Calculated properties

At the PBEsol level, Bi2O2Se in I4/mmm, no. 139 shows a mean atomic volume of 18 Å³/atom. Measurements on it find a volume of 18.49 Å³/atom (diffraction).